| Crystal | Symmetry | System | Method | Remark | Result | experiment |
|---|---|---|---|---|---|---|
| W2Rh3Co3 | Amm2 | - | PBEsol | - | cell volume per atom 12.7 Å^3/atom | - |
| Al4PAs2Sb | I-42m | - | GFN1-xTB (tight binding) | - | stiffness matrix element C44 40.86 GPa; isotropic Poisson ratio (VRH) 0.320; calculated Vickers hardness (empirical relation) 4.358 GPa; longitudinal wave velocity of the polycrystalline aggregate 5.334 km/s; v_t (polycrystal) 2.747 km/s; θ_D from elastic constants 325.5 K | - |
| ordered AlIn0.5Ga0.5O3 | P-3m1 | +1.6% biaxial strain in the (0001) plane, other dimensions held | PBE | - | E_strain 7.020 meV/atom; mean in-plane stress σ_∥ (positive = tensile) 6.794 GPa | - |
| ordered Ge0.5Si0.5O2 | Cmmm | - | revPBE | - | calculated VBM–CBM gap 3.16 eV | - |
| iron palladium | P63/mmc | - | PBEsol | - | magnetization M 1.62 μB per atom | Fe0.5Pd0.5 (alloy, Fm-3m): saturation moment per atom = 1.586 μB |
| Li2Cl3 | R-3c | - | WC | - | enthalpy of formation -1.42 eV per atom | - |
| Sn6C | P-31c | on the lattice of Sn6O | rev-vdW-DF2 | doubtful | density of states within about 0.4 eV of the Fermi energy 0.523 states/eV per atom | - |
| SbVSe4 | P-6m2 | +3% biaxial strain in the (11-20) plane | PBE+D3(BJ) | - | strain perpendicular to the (11-20) plane -1.241 % | - |
| Ni6TlAlN2 | P4/mmm | +2.25% biaxial strain in the (001) plane, other dimensions held | PBEsol | - | density of states within about 0.2 eV of the Fermi energy 0.627 states/eV per atom; E_strain 15.30 meV/atom; mean in-plane stress σ_∥ (positive = tensile) 9.286 GPa | - |
| rubidium germanium iodide | P21/m | - | PBEsol | - | m_h* (harmonic average over directions) 0.740 mₑ | - |
| Mg4TeO7 | F-43m | - | MACE-MPA-0 (machine-learned potential) | without LO-TO splitting | maximum zone-center phonon frequency (no LO-TO splitting) 664 cm-1 | - |
| ordered Sn0.25Ge0.75S | C2/m | -3% biaxial strain in the (001) plane | LDA | - | E_strain 13.36 meV/atom; mean in-plane stress σ_∥ (positive = tensile) -3.313 GPa | - |
| Ba2SrSn3O9 | P-3m1 | - | MACE-MPA-0 (machine-learned potential) | - | stiffness matrix element C44 84.08 GPa; isotropic Poisson ratio (VRH) 0.244; longitudinal wave velocity of the polycrystalline aggregate 6.083 km/s; v_t (polycrystal) 3.540 km/s; θ_D from elastic constants 480.7 K | - |
| ordered Ba0.5Sr0.5TiO3 | I4mm | +2.4% biaxial strain in the (001) plane | PBEsol | - | E_strain 13.44 meV/atom; mean in-plane stress σ_∥ (positive = tensile) 7.405 GPa | - |
| Ga2AlSb3 | Pm | +1% uniaxial strain along [001] | r²SCAN | - | cell length a 7.514 Å; cell length b 4.346 Å; lattice parameter c 10.76 Å; mass density 5.027 g cm⁻³; average nearest-neighbor distance ⟨d_NN⟩ 2.664 Å; shortest Sb–neighbor distance in the first coordination shell 2.661 Å | - |
| gallium telluride | - | 2D form | HSE06 | - | CBM depth below vacuum 3.61 eV | - |
| Ga2TeSe | P-6m2 | - | PBEsol+D3(BJ) | doubtful: the gap is so narrow that the bands may be inverted | electron band mass 0.06 mₑ | - |
| PbSnSTe | R3m | at 2 GPa | PBE | - | cell length a 4.332 Å; lattice parameter c 21.17 Å; mass density 7.030 g cm⁻³; average nearest-neighbor distance ⟨d_NN⟩ 2.993 Å; shortest Sn–neighbor distance in the first coordination shell 2.923 Å; longest Sn bond length in the first coordination shell 3.134 Å | - |
| barium iron niobate | P4/mmm | +1.6% biaxial strain in the (110) plane | AM05 | - | magnetization M 0.41 μB per atom | - |
| Ga3As2Sb | I-4m2 | - | PET-OMat-S (machine-learned potential) | - | bulk modulus 53 GPa | - |
| wurtzite indium nitride | - | - | PBE | - | frequency of the lowest Γ-point optical mode (negative values denote imaginary frequencies) 84.00 cm-1 | - |
| rocksalt yttrium arsenide | - | - | MACE-MPA-0 (machine-learned potential) | - | cell volume per atom 24.9 Å^3/atom | volume = 24.21 Å³/atom (diffraction) |
| InGa3Al2N6 | Cm | - | PBEsol | - | m_h* (harmonic average over directions) 0.548 mₑ | - |
| HfTe2 | P63/mmc | - | rev-vdW-DF2 | - | density of states within about 0.2 eV of the Fermi energy 0.295 states/eV per atom; Voigt–Reuss–Hill shear modulus 15.08 GPa; E_Hill 38.91 GPa; E − E_1T 139.2 meV/atom; isotropic Poisson ratio (VRH) 0.290 | - |